First-principles data

Sr2ZnGeN(010) surface (P2_1/m, no. 11), t_film = 5.6 Å; r2SCAN+D3(BJ)-ATM; DOS near EF (about ±0.2 eV): 0.274 states/eV per atom
NbW2S3Se3 (Cm); HSE06+D3(BJ) (remark: doubtful: it includes the strain energy of another functional's geometry); formation energy: -0.90 eV per atom
TiGeO4 (Pmc2_1, no. 26), neutral missing O atom (next to 2 Ge and 1 Ti), cell size N_atoms = 24; r2SCAN meta-GGA; average outward breathing displacement of the defect's nearest neighbours: 0.063 Å; maximum displacement of a host atom from its unrelaxed position: 0.747 Å
Y3CuAl3 (P-1), Ge substituting for Al (next to 2 Al), 1 in 12; r2SCAN meta-GGA; substitution energy E_sub: -1.34 eV
Ti-Cu-Al compound TiCu3Al2 (P6_3/mmc, no. 194); HSE06 hybrid DFT (remark: doubtful: it includes the strain energy of another functional's geometry); formation energy: -0.24 eV per atom
InGa7P6As2 (Cm); PET-OMat-S (machine-learned potential); formation energy: -0.36 eV per atom
iron aluminum boride (Fe2AlB2) (Cmmm, no. 65); rMS-RPBEl; net spin moment: 0.58 Bohr magnetons per atom [measured: saturation moment per atom = 0.5 μB (orthorhombic AlFe2B2 type, powder, SQUID magnetometry)]
manganese palladium oxide (MnPdO4), N atom occupying an O lattice site (next to 2 Mn and 1 Pd) in a sheet, substituted fraction x = 1/24; r2SCAN meta-GGA (remark: not the ground state; doubtful); valence band maximum below the vacuum level: 8.02 eV
Hf-Pt compound HfPt8 (I4/mmm, no. 139), neutral O in an interstitial position, cell size N_atoms = 27; r2SCAN meta-GGA; DOS near EF (about ±0.4 eV): 0.846 states/eV per atom
Rh-Pt-Zn compound RhPt2Zn (I4/mmm, no. 139); r2SCAN meta-GGA; net spin moment: 0.30 Bohr magnetons per atom
Au-Ag-Ga compound Au5AgGa2 (I4/mcm, no. 140), Pd atom occupying an Ag lattice site, substituted fraction x = 1/4; r2SCAN meta-GGA; DOS near EF (about ±0.4 eV): 0.253 states/eV per atom
potassium sodium niobium oxide (K2NaNbO4) (I-4, no. 82), (100) face, t_film = 11.4 Å; vdW-DF2; electron affinity χ: 1.83 eV
Sr2Pd4P3Sb (P-4m2, no. 115), neutral H in an interstitial position, 30-atom cell, chemical potentials of the pure elements; vdW-DF2 (remark: doubtful: it includes the strain energy of another functional's geometry); E_form: 0.75 eV
Ti3TaC2As2 (P3m1, no. 156), B atom occupying a C lattice site (next to 6 Ti), substituted fraction x = 1/8; OFR2; DOS near EF (about ±0.4 eV): 0.464 states/eV per atom
BaSrPt (P3m1), (11-20) surface, 8.8 Å film; r2SCAN meta-GGA; E_surf: 0.56 J m⁻²
ZnAl2O4 spinel (Fd-3m, no. 227); sX-LDA; calculated E_gap: 5.92 eV
D022 VAl3 (I4/mmm), Li substituting for Al (site 2 of 2), 1 in 27; HISS (remark: doubtful: the average over energy may be far from the value at the Fermi level itself, and can even change the other way); DOS near EF (about ±0.4 eV): 0.287 states/eV per atom
La2SeF2Cl2 (R-3m, no. 166); r2SCAN+D3(BJ); direction-averaged hole mass mh (harmonic mean): 1.003 m₀
Ca-Y-Ga compound Ca2YGa6 (P6/mmm, no. 191), (10-10) face, t_film = 12.7 Å; HSE12s (remark: doubtful); DOS near EF (about ±0.2 eV): 0.389 states/eV per atom
Ba-Au-Zn-Sn compound Ba2Au3Zn4Sn (C222, no. 21), neutral antisite Sn on the Au sublattice (4-fold site), cell size N_atoms = 30; r2SCAN meta-GGA; average outward breathing displacement of the defect's nearest neighbours: 0.099 Å; maximum displacement of a host atom from its unrelaxed position: 0.110 Å
Ge7C (Imm2, no. 44), Sb atom occupying a Ge lattice site (site 5 of 7), substituted fraction x = 1/28; HSE06 hybrid DFT; calculated largest spacing between adjacent energy levels near the Fermi level: 0.218 eV; calculated gap between the highest occupied and lowest unoccupied levels: 0.000 eV
scheelite HfGeO4, Pb atom occupying a Ge lattice site, substituted fraction x = 1/4; mBEEF; calculated largest spacing between adjacent energy levels near the Fermi level: 3.270 eV; calculated gap between the highest occupied and lowest unoccupied levels: 3.270 eV
vacancy-ordered double perovskite Cs2SnBr6(111) surface, t_film = 12.5 Å; r2SCAN meta-GGA; calculated E_gap: 2.05 eV
Pd5Zn6 (C2/m); r2SCAN meta-GGA; formation energy: -0.52 eV per atom